## MgAg2 in Cmcm, no. 63
r2SCAN meta-GGA results
remark: doubtful: it includes the strain energy of another functional's geometry
energy difference ΔE with respect to the Fd-3m phase: -96.52 meV per atom

## SnSi11 in C2, no. 5
r2SCAN meta-GGA results
hole eff. mass (directional harmonic avg.): 0.210 mₑ

## cubic Li3Bi
vdW-DF-C09 results
bulk modulus K: 31 GPa

## PtNiGe2 in P2_1/m, no. 11, -1% (001) biaxial strain
DFT (PBE) results
mean atomic volume: 15.2 A^3/atom

## SnO2 in P6_222, no. 180
DFT (PBE) results
mean atomic volume: 23.3 A^3/atom
expt.: SnO2 (P42/mnm): volume = 11.91 Å³/atom (diffraction)

## Bi4PO4I in C2/m
r2SCAN meta-GGA results
mean P-site bond distance (CN = 4): 2.888 Å

## Ba6V5PtO18 in P1
PBE+U results
net spin moment: 0.17 μB per atom

## CaF2-type PtGa2, +0.8% (001) biaxial strain
vdW-DF-cx results
remark: without LO-TO splitting
highest Γ-point phonon frequency: 191 1/cm

## Zn2Pb2As3P in R3m, no. 160
PET-MAD-S 1.6 (machine-learned potential) results
enthalpy of formation: -0.08 eV per atom

## Fe4Co3Ni in P4/mmm, no. 123
DFT (PBE) results
net spin moment: 2.14 μB per atom

## Li2In2SeS3 in C2
PET-MAD-S 1.6 (machine-learned potential) results
min. optical phonon freq. at Γ (imag. as negative): 82.30 1/cm

## 4H-GeC, -2% (0001) biaxial strain
GFN1-xTB (tight binding) results
hole eff. mass (directional harmonic avg.): 0.605 mₑ
strain energy Es: 12.45 meV per atom
avg. in-plane stress (+ = tension): -8.296 GPa

## Sr2HfSnO6 in Fm-3m, no. 225
WC results
calculated E_gap: 3.96 eV

## Si2O3H2 in R-3, no. 148, -1.2% [0001] uniaxial strain
r2SCAN+D3(BJ) results
hole eff. mass (directional harmonic avg.): 5.484 mₑ

## Lu4Ag2LiCuS8 in Cm, no. 8, ε_biax = -2.25% in the (001) plane, all other strains zero
PBEsol+D3(BJ) results
remark: doubtful
electron effective mass: 0.67 mₑ

## TiWAl in P-6m2
DFT (PBE) results
mean atomic volume: 16.0 A^3/atom